According to DFT-r2SCAN, orthorhombic Al₃O₄ in Imma (at 1.5 gigapascals) has an average volume per atom of 9.4 Å^3/atom.
At the DFT-PBEsol level, monoclinic GaIn₃O₆ in Cm shows an average volume per atom of 12.7 Å^3/atom.
At the DFT-PBEsol level, AlB2-type erbium disilicide (biaxially strained by -3% in the (0001) plane) shows an average volume per atom of 17.2 Å^3/atom.
At the DFT (LDA) level, tetragonal TiTaCo₆ in P4/mmm shows an average volume per atom of 11.0 Å^3/atom.
According to DFT-PBE, monoclinic TaNbO₅ in C2/m (uniaxial [010] strain of +2%) has an average volume per atom of 14.3 Å^3/atom.
At the SevenNet-0 (machine-learned potential) level, orthorhombic Nb₂ZrO₆ in Immm shows an average volume per atom of 10.9 Å^3/atom.
According to DFT-PBE, CuAu-I-type Ga₂AsSb has an average volume per atom of 27.0 Å^3/atom.
At the DFT-r2SCAN level, hexagonal La₃AgSiS₇ in P6₃ (uniaxial [0001] strain of -1.5%) shows an average volume per atom of 22.9 Å^3/atom. In the lab, unstrained La3AgSiS7 (P63) shows a volume of 22.67 Å³/atom (293 K, diffraction).
According to vdW-DF-C09, tetragonal CdCu₂ in I4/mmm has an average volume per atom of 14.0 Å^3/atom.
At the DFT-PBE level, trigonal In₃Ga₃N₄As₂ in P3m1 (biaxially strained by -0.5% in the (10-10) plane) shows an average volume per atom of 17.6 Å^3/atom.
According to PET-OMat-S+D3(BJ) (machine-learned potential), MoSeTe in R3m (+2% biaxial strain in the (0001) plane) has an average volume per atom of 22.5 Å^3/atom.
According to rev-vdW-DF2, monoclinic PtBrCl in Cc has an average volume per atom of 25.2 Å^3/atom.
At the PET-OMat-S (machine-learned potential) level, tetragonal AgAuSb in P4/nmm shows an average volume per atom of 23.8 Å^3/atom.
At the DFT-r2SCAN level, hexagonal titanium monoaluminide in P-6m2 shows an average volume per atom of 16.5 Å^3/atom.
According to AM05, tetragonal Hg₂STe in P4/nmm (at 3 gigapascals) has an average volume per atom of 23.2 Å^3/atom.
At the MACE-MPA-0 (machine-learned potential) level, monoclinic PtPdNi₂Si₄ in Pm (biaxially strained by +2% in the (001) plane) shows an average volume per atom of 13.9 Å^3/atom.
At the DFT-PBE level, trigonal Ba₃ZrTi₂O₉ in P-3m1 shows an average volume per atom of 13.9 Å^3/atom.
According to DFT-r2SCAN, Zr₂CSn MAX phase has an average volume per atom of 18.1 Å^3/atom.
At the DFT-PBEsol level, orthorhombic yttrium orthotantalate in Cmmm shows an average volume per atom of 13.1 Å^3/atom. Measurements on YTaO4 (P2/c) find a volume of 12.22 Å³/atom (diffraction).
At the PBE+D3(BJ) level, hexagonal zinc tin nitride in P-6m2 shows an average volume per atom of 14.9 Å^3/atom.
At the MACE-MPA-0+D3(BJ) (machine-learned potential) level, rhombohedral SnSi₄C₅ in R3m (biaxially strained by +1.5% in the (0001) plane) shows an average volume per atom of 11.7 Å^3/atom.
At the MACE-MPA-0 (machine-learned potential) level, rhombohedral Ni₄GeSi₃ in R3 (biaxially strained by +0.5% in the (0001) plane) shows an average volume per atom of 11.7 Å^3/atom.
At the PET-MAD-S 1.6+D3(BJ) (machine-learned potential) level, monoclinic Mo₂S₃Se in C2/m (biaxially strained by -0.8% in the (100) plane) shows an average volume per atom of 18.3 Å^3/atom.
At the DFT-PBE level, cubic caesium magnesium fluoride in Pm-3m (uniaxial [111] strain of +1.5%) shows an average volume per atom of 15.6 Å^3/atom.